Computed values

With BEEF-vdW, we obtain for Co₂MnNi (space group P4/mmm) (remark: doubtful) a mean atomic volume of 11.5 A^3/atom.

With EAM (force field), we obtain for CoNi₆Ti (space group P4/mmm) a mean atomic volume of 11.6 A^3/atom.

Calculations on CoRhTi₄ (space group P4/mmm) with SevenNet-0 (machine-learned potential) yield a mean atomic volume of 15.0 A^3/atom.

With PET-OMAD-S (machine-learned potential), we obtain for NbPd₂ (space group Fmmm) a mean atomic volume of 15.6 A^3/atom.

Calculations on MgPb₅S₃Se₃ (space group P4/mmm) with PBEsol yield a mean atomic volume of 26.1 A^3/atom.

Calculations on S₃SeTaW (space group Pm) with r²SCAN+D3(BJ) yield a mean atomic volume of 19.3 A^3/atom.

Calculations on BaCa₄Te₅ (space group C2/m) with PBEsol yield a mean atomic volume of 33.3 A^3/atom.

Calculations on Ge₃O₈Si (space group Cc) with rigid-ion Morse (force field) yield a mean atomic volume of 13.5 A^3/atom.

Calculations on As₂Ca (space group P2₁/m) with vdW-DF2 yield a mean atomic volume of 25.5 A^3/atom.

With PET-MAD-S 1.6+D3(BJ) (machine-learned potential), we obtain for Se₂Te (space group C2/m) a mean atomic volume of 28.4 A^3/atom.

With EAM (force field), we obtain for Ag₄Cu₃ (space group C2/m) a mean atomic volume of 14.8 A^3/atom.

With r2SCAN, we obtain for Cd₃MgTe₄ (space group Cm) a mean atomic volume of 34.9 A^3/atom.

Calculations on Si₆TaTi₂ (space group C222) with PET-OMAD-S (machine-learned potential) yield a mean atomic volume of 14.0 A^3/atom.

With PET-OMAD-S (machine-learned potential), we obtain for Ba2CaB2Se3S3 (space group P1) a mean atomic volume of 24.9 A^3/atom.

With PBEsol, we obtain for Pb₃S₂Se₂Sn₅Te₄ (space group I4mm) a mean atomic volume of 29.0 A^3/atom.

With r2SCAN, we obtain for Cu₄KNa₃S₄ (space group C2/m) a mean atomic volume of 18.7 A^3/atom.

With LDA, we obtain for Al₂Cu₂S₃Te (space group C2) a mean atomic volume of 19.5 A^3/atom.

Calculations on Ta4Si3 (space group I4/mmm) with r2SCAN yield a mean atomic volume of 15.9 A^3/atom.

Calculations on CoNi₃Si₄Yb₂ (space group C222) with PBEsol yield a mean atomic volume of 14.3 A^3/atom.

With r2SCAN, we obtain for ε-tantalum nitride (space group P6̄2m) a mean atomic volume of 11.4 A^3/atom. Measurements on it find a volume of 11.34 Å³/atom (diffraction).

Calculations on Hf₃S₅Se₅Ti₂ (space group Cm) with rVV10 yield a mean atomic volume of 23.2 A^3/atom.

With HSE06, we obtain for O₄Ra₂Zr (space group I4/mmm) a mean atomic volume of 17.7 A^3/atom.

With PET-MAD-S 1.6 (machine-learned potential), we obtain for Ga2Se3 (space group I41md) a mean atomic volume of 27.9 A^3/atom. Measurements on Ga2Se3 (Cc) find a volume of 24.56 Å³/atom (diffraction).

With PBEsol, we obtain for Ba2IrRh3Ga10 (space group Cm) a mean atomic volume of 19.1 A^3/atom.